At the rev-vdW-DF2 level, the (100) face of SnHfSc (P4/nmm) (8.4 Å slab) shows a mean density of states in a window of roughly ±0.2 eV centred on EF of 1.039 states/eV per atom.
At the r2SCAN+D3(BJ)-ATM level, a substitutional S impurity at the As site (S(As)) in K3BAs2 (C2/c) (substituted fraction x = 1/8) shows a cell spin magnetic moment of 1 Bohr magnetons and a maximum spin magnetic moment on a single atom of 0.216 Bohr magnetons.
According to r2SCAN+rVV10, a substitutional Ga impurity at the Al site (Ga(Al)) (site 1 of 3) in Al4CuPt3Ca2 (C222) (substituted fraction x = 1/12) has an energy of substitution of 0.35 eV.
At the MACE-MPA-0+D3(BJ) (machine-learned potential) level, a 2D sheet of IrPS3Se (C2/m) (layer number N = 1) shows a cleaving energy of 0.35 J/m^2.
At the PBEsol level, a substitutional Hf impurity at the Ta site (Hf(Ta)) (site 2 of 2) in ordered Ta0.625Nb0.375C (P4/mmm) (substituted fraction x = 1/10) shows an energy of substitution of -0.77 eV.
According to PBEsol, the (311) surface of MgPt3 (Pm-3m) (10.6 Å film) has a mean density of states in a window of roughly ±0.2 eV centred on EF of 0.804 states/eV per atom.
At the HSE06 level, the (11-20) surface of Sc4Pd2AuIn (R-3m) (11.8 Å film) shows a calculated band gap Eg of 0.00 eV.
At the v2-sregTM level, the (001) surface of TaAlB (Cmcm) (4.6 Å film) (remark: doubtful) shows a mean density of states in a window of roughly ±0.2 eV centred on EF of 0.406 states/eV per atom.
At the r2SCAN level, a substitutional Pt impurity at the Cu site (Pt(Cu)) in distrontium cuprate (Immm) (substituted fraction x = 1/5) shows a cell parameter a of 3.519 Å, a unit-cell edge length b of 3.944 Å, a c-axis length of 12.64 Å, an average bond length at the dopant site (4 nearest neighbors) of 2.041 Å and a relative variation of the volume per atom of 1.020 %.
According to HSE06, O substituting for N in LaIrSiN (P4/nmm) (1 in 8) has an energy of substitution of -2.66 eV.
According to PET-OMat-S (machine-learned potential), La12AsPS10 (C2/m) has an average volume per atom of 26.0 Å³/atom.
In experiments on undoped MgSiAs2 (I-42d), the band gap is 1.83 eV. According to ωB97X, a substitutional Mo impurity at the Mg site (Mo(Mg)) in chalcopyrite magnesium silicon arsenide (I-42d) (substituted fraction x = 1/10) has a calculated maximum gap around the Fermi energy of 5.461 eV and a calculated HOMO-LUMO gap of 5.461 eV.
According to HSE06, a substitutional Ca impurity at the Sr site (Ca(Sr)) (site 2 of 2) in α-strontium metasilicate (C2/c) (substituted fraction x = 1/6) has a cell parameter a of 12.32 Å, a unit-cell edge length b of 7.097 Å, a c-axis length of 10.85 Å, an average bond length at the dopant site (8 nearest neighbors) of 2.581 Å and a relative variation of the volume per atom of -1.954 %.
According to r2SCAN+D3(BJ), ScInAl2N4 (R-3m) has a calculated maximum gap around the Fermi energy of 1.793 eV and a calculated HOMO-LUMO gap of 1.793 eV.
At the r2SCAN+D3(BJ) level, the (010) face of Sc4CN (C2/m) (6.5 Å slab) shows a mean density of states in a window of roughly ±0.2 eV centred on EF of 0.911 states/eV per atom.
At the r2SCAN level, a substitutional Ag impurity at the Mg site (Ag(Mg)) (site 1 of 2) in LaMg6Ca (P-6m2) (substituted fraction x = 1/36) (remark: doubtful: the cells may differ in a second way, such as a distortion that only some of them made, so their differences needn't come from the stated change) shows an energy of substitution of -0.53 eV.